DFT results

AuS in F-43m / GGA-PBE (remark: doubtful: it includes the strain energy of another functional's geometry) / energy relative to wurtzite -2.55 meV/atom
CdTe5 in Pmna, +1% uniaxial strain along [010] / PBE+D3(BJ) / average volume per atom 30.9 Å³/atom
TiZrMn2O6 in R3, +3.6% biaxial strain in the (0001) plane / GGA-PBEsol (remark: not the ground state) / lattice parameter a 5.457 Å / lattice parameter c 13.59 Å / calculated density 4.903 g/cm³ / mean nearest-neighbour (NN) spacing 2.025 Å / minimum first-shell coordination distance d_min of Ti 1.927 Å / longest Ti–X distance (X = first-shell neighbor) 2.081 Å
GaInS2 in P-6m2 / PBE+D3(BJ) / average electron effective mass 0.16 m_e
Sn2GeSiO8 in P2/m, -3% biaxial strain in the (001) plane, other dimensions held / HSE / calculated bandgap energy 4.26 eV
monoclinic ZrO2 in P21/c / rigid-ion Morse (force field) / average volume per atom 11.8 Å³/atom [experiment: volume 11.73 Å³/atom (298 K, diffraction)]
Sn2Cu3Ag3 in Pmm2 / GGA-PBE / average volume per atom 17.2 Å³/atom
AlGa5P5As in Cm / GFN1-xTB (tight binding) / average volume per atom 23.6 Å³/atom
CdI2-type HfS2 / LDA (remark: without LO-TO splitting) / highest phonon wavenumber at q = 0 (without LO–TO splitting) 334 cm-1 [experiment: highest zone-centre phonon 338 cm⁻¹ (Raman at room temperature)]
Hf2In2O7 in C2/m, at 5 GPa / PBE0@PBE / calculated bandgap energy 4.90 eV
MgZnSeTe in Pmm2 / LDA / calculated bandgap energy 1.32 eV
Ni4GeSi3 in R3, +0.5% biaxial strain in the (0001) plane / LDA / average volume per atom 11.2 Å³/atom
GaB2P3 in P3m1 / r²SCAN / average volume per atom 14.3 Å³/atom
SnCSi6 in P-42m / GGA-PBE (remark: doubtful) / VRH shear modulus G 45.63 GPa / Hill-averaged Young's modulus 117.1 GPa / C11 143.9 GPa / C12 70.84 GPa / C13 61.13 GPa / C33 139.0 GPa
CrRb3F6 in Fm-3m / PBE+U / average volume per atom 19.6 Å³/atom
NbSeI2, 2D sheet / HSE / ionisation energy 5.83 eV